First-principles data

## heazlewoodite (Ni3S2)
r2SCAN results
mean atomic volume: 13.1 Å³/atom
measured: volume 13.60 Å³/atom (diffraction)

## trigonal InVTe3 in P3m1
PBE+D3(BJ) results
mean atomic volume: 29.4 Å³/atom

## ScPb2SbO6 in Fm-3m
MACE-MPA-0 (machine-learned potential) results
mean atomic volume: 13.8 Å³/atom

## ZrTiWSi6 in P2
PET-OMAD-S (machine-learned potential) results
mean atomic volume: 14.4 Å³/atom

## monoclinic SnSiN2O in Cc
r2SCAN results
mean atomic volume: 14.9 Å³/atom

## LaYSc2O6 in P4/mmm
PBEsol results
mean atomic volume: 12.8 Å³/atom

## tetragonal Ru2Co2Cu3Al7 in P4mm, +1.6% isotropic strain within the (001) plane
PBE results
mean atomic volume: 13.1 Å³/atom

## Ag3Cu5O4 in C2
MACE-MPA-0 (machine-learned potential) results
mean atomic volume: 15.2 Å³/atom

## B31 NiSi, +0.8% isotropic strain within the (001) plane
LDA results
mean atomic volume: 11.5 Å³/atom
measured: unstrained NiSi (Pnma): volume 12.10 Å³/atom (diffraction)

## Ru, -1% isotropic strain within the (0001) plane
CHGNet 0.3.0 (machine-learned potential) results
mean atomic volume: 13.9 Å³/atom
measured: unstrained Ru (P63/mmc): volume 13.55 Å³/atom (diffraction)

## orthorhombic InGaAlP3 in Imm2, +1% isotropic strain within the (001) plane
GFN1-xTB (tight binding) results
mean atomic volume: 23.3 Å³/atom

## SeBr in Aea2, +1.6% biaxial strain in the (010) plane
rev-vdW-DF2 results
mean atomic volume: 29.3 Å³/atom
measured: unstrained SeBr (Aea2): volume 31.48 Å³/atom (diffraction)

## trigonal GaAlN2 in P3m1, P3m1-type order, 17% pairs of dissimilar atoms
PBE results
mean atomic volume: 11.2 Å³/atom

## monoclinic Au10CdSn in C2, +0.75% isotropic strain within the (001) plane
PBE results
mean atomic volume: 18.9 Å³/atom

## monoclinic Cd2HgF6 in C2/m
PBEsol results
mean atomic volume: 13.5 Å³/atom

## TaWS4 in P-6m2, -0.5% biaxial strain in the (0001) plane
optB88-vdW results
mean atomic volume: 18.9 Å³/atom

## monoclinic Sr3Ir2O7 in C2/m
MACE-MPA-0 (machine-learned potential) results
remark: doubtful
mean atomic volume: 13.7 Å³/atom

## orthorhombic In4N3As in Amm2, +2% isotropic strain within the (010) plane
LDA results
mean atomic volume: 18.4 Å³/atom

## trigonal CaAl2Si2 in P-3m1
PBE results
mean atomic volume: 21.2 Å³/atom
measured: volume 21.11 Å³/atom (diffraction)

## rhombohedral PbSnAs2 in R3m, +0.8% isotropic strain within the (0001) plane
SevenNet-l3i5+D3(BJ) (machine-learned potential) results
mean atomic volume: 33.6 Å³/atom

## trigonal Ti3Nb3Al2C4 in P-3m1, +1% isotropic strain within the (0001) plane
PBEsol results
mean atomic volume: 13.0 Å³/atom

## TaPdGe in P4/nmm
r2SCAN results
mean atomic volume: 16.9 Å³/atom

## cubic SnSe2 in Fd-3m
MACE-MPA-0 (machine-learned potential) results
mean atomic volume: 27.9 Å³/atom
measured: SnSe2 (P-3m1): volume 25.64 Å³/atom (diffraction)

## PdAu2In in P3m1, at 8 GPa
PBEsol results
mean atomic volume: 16.6 Å³/atom